1. antiperovskite Sc3BPb: PBE lattice constant a 4.686 Å, density 5.694 g/cm³, mean distance to the nearest neighbour 2.537 Å [experimental value: a = 4.622 Å (diffraction)]
2. trigonal NbSiC2 (space group P3m1, trigonal): AM05 density of states within about 0.4 eV of the Fermi level 0.412 states/eV per atom
3. trigonal MoHfP2 (space group P-3m1, trigonal), +3.6% [11-20] uniaxial strain: LDA density of states within about 0.2 eV of the Fermi level 0.413 states/eV per atom, energy relative to the unstrained cell 11.62 meV/atom, uniaxial stress, positive in tension 6.653 GPa
4. Heusler Ni2MnSb (space group Fm-3m): WC density of states within about 0.2 eV of the Fermi level 0.545 states/eV per atom, mean Fermi velocity 4.612 10⁵ m/s, spin polarisation near the Fermi level -8.02 %, largest spin moment on one atom 3.377 μB
5. rhombohedral KO3Br (space group R3m, rhombohedral), (0001)-plane biaxial strain: -3%: CHGNet 0.3.0 (machine-learned potential) energy relative to the unstrained cell 3.353 meV/atom, mean in-plane stress, positive in tension -1.079 GPa
6. orthorhombic HfZrTiN3 (space group Imm2, orthorhombic), (001) plane strained biaxially by +1.6%, remaining dimensions unchanged: LDA density of states within about 0.2 eV of the Fermi level 0.406 states/eV per atom
7. 4H-zinc sulfide (space group P63mc, hexagonal), (0001)-plane biaxial strain: +1.6%: PBE lowest optical phonon at the zone centre (negative if imaginary) 54.65 cm⁻¹, mean electronic relative permittivity 5.982, long-wavelength refractive index (mean over directions) 2.446 [experimental value: unstrained ZnS (phase not stated): electronic permittivity 5, refractive index 2.36 (optical region)]
8. tetragonal Co6Zn2CSe (space group P4/mmm, tetragonal): PBEsol density of states within about 0.2 eV of the Fermi level 1.129 states/eV per atom, spin polarisation near the Fermi level -41.22 %, largest spin moment on one atom 1.094 μB
9. ZnSiN2 (space group P3m1), +1.5% biaxial strain in the (0001) plane, other dimensions held: GW (G₀W₀@PBE) calculated band gap 1.76 eV
10. monoclinic Tl2Y2S3O (space group Pm, monoclinic), (001)-plane biaxial strain: -1%: PBEsol volume 23.3 Å³ per atom
11. tetragonal Na2ScBiSb (space group P4/nmm, tetragonal), at p = 1 GPa: PBEsol density of states within about 0.2 eV of the Fermi level 0.840 states/eV per atom
12. trigonal TiTaAlC (space group P-3m1, trigonal), (0001)-plane biaxial strain: +3%: PBEsol volume 14.5 Å³ per atom